First-principles data

Formula; Symmetry; Case; measured; Method; Remark; Result
BeZnO2; I-42d; (110) surface, 7.6 Å film; -; PBE; -; E_vac − E_CBM 3.62 eV
Al5P2As3; I-4m2; -; -; HSE06; -; calculated minimum direct energy gap 2.242 eV
matlockite (PbFCl); P4/nmm; neutral Pb interstitial, 24-atom cell; -; PBE; -; max. displacement of host atoms 0.644 angstrom
Pt10HgPbSi2; Pmmm; neutral Pb-on-Pt antisite (site 3 of 4), 28-atom cell, from the pure elements; -; PBE; doubtful: it includes the strain energy of another functional's geometry; E_f 1.18 eV
CsK₅Cl₆; C2/m; -; -; PBE; -; "unit-cell parameter a 15.19 angstrom; b lattice parameter 4.570 angstrom; c-axis lattice parameter 12.99 angstrom; lattice angle β of the conventional cell 115.1 °"
HfSnS4; Imma; -; -; PBE; -; ΔEf -0.93 eV atom⁻¹
CdBeSeTe; P3m1; (11-20) surface, 12.5 Å film; -; PBE; -; VBM depth below vacuum 5.47 eV
TiCuAl₂; P4/mmm; neutral Al antisite on the Ti site, 32-atom cell, from the pure elements; -; PET-OMAD-S (machine-learned potential); -; E_f 0.37 eV
Ta₄Co₂N; Fd3̄m; -; -; PBE; -; ΔEf -0.56 eV atom⁻¹
Ba₂ZrSnO₆; P4/mmm; neutral O vacancy (next to 2 Zr), 30-atom cell; -; PBEsol; -; "average outward movement of the atoms coordinating the defect site 0.057 angstrom; max. displacement of host atoms 0.158 angstrom"
(010) SnSi₂Ge₃ surface; Imm2; 18.2 Å film, hydrogen-capped; -; r2SCAN; -; VBM depth below vacuum 4.24 eV
(110) TiN surface; -; 4.5 Å film; -; PBEsol; -; electronic density of states near the Fermi level (within about 0.2 eV) 0.538 states/eV per atom
(010) TiIrO₄ surface; Cmmm; 13.0 Å film; -; MACE-MPA-0 (machine-learned potential); -; γ_surf 0.57 J m⁻²
(100) ordered CdS₀.₆Se₀.₄ surface; I4̄m2; 4.2 Å film; -; PBEsol; -; γ_surf 0.33 J m⁻²
ScGaAl₂O₆; R3; neutral O vacancy (site 2 of 2), 40-atom cell; -; HSE06; -; "calculated largest Eg near the Fermi energy 4.258 eV; calculated energy gap between occupied and unoccupied states 4.258 eV"
SiGe₅; I4̄m2; neutral Si vacancy, 30-atom cell, Ge-rich; -; PET-OMat-S (machine-learned potential); -; E_f 2.46 eV
ZrSi₅N₈; I4̄; neutral Si vacancy (site 1 of 2), 28-atom cell; -; HSE06@PBE; -; calculated energy gap between occupied and unoccupied states 1.431 eV
TiPt₂S₂Se₄; -; two-dimensional (2D) nanosheet; -; r2SCAN; doubtful; E_vac − E_CBM 4.96 eV
Hg3Te2Br2; I213; Sb substituting for Te, 1 in 8; undoped Hg3Te2Br2 (I213): band gap = 2.5 eV; PBEsol; doubtful; calculated largest Eg near the Fermi energy 0.722 eV
CuAgIn₂Se₄; I4̄; -; -; PBE; -; "mass density 5.486 g/cm3; mean NN distance 2.527 angstrom; unit-cell parameter a 6.006 angstrom; c-axis lattice parameter 12.03 angstrom; mean nearest-neighbour (NN) distance of copper for a coordination number of 4 2.449 angstrom; mean nearest-neighbour (NN) distance of silver for a coordination number of 4 2.659 angstrom"
(112̄0) MnNiTe₂ surface; R3̄m; 7.6 Å film; -; PBEsol; -; net magnetic moment μ 0.86 μB per atom
ordered Sn₀.₁₂₅Ge₀.₂₅Si₀.₆₂₅; P3m1; Ga incorporated on the Ge sublattice (next to 1 Ge and 3 Si), 1 in 8; -; TPSS; doubtful: it includes the strain energy of another functional's geometry; substitution energy -0.13 eV
(100) InCu₃O₂ surface; P2; 9.1 Å film; -; PBE; -; "mean NN distance 1.938 angstrom; min. internuclear distance 1.834 angstrom"
ZrAs₂; Pnma; -; a = 6.801, b = 3.689, c = 9.027 Å (diffraction, on the paper's own axes); LDA; -; "unit-cell parameter a 6.730 angstrom; b lattice parameter 3.647 angstrom; c-axis lattice parameter 8.966 angstrom; mass density 7.275 g/cm3; mean NN distance 2.695 angstrom; min. internuclear distance 2.565 angstrom"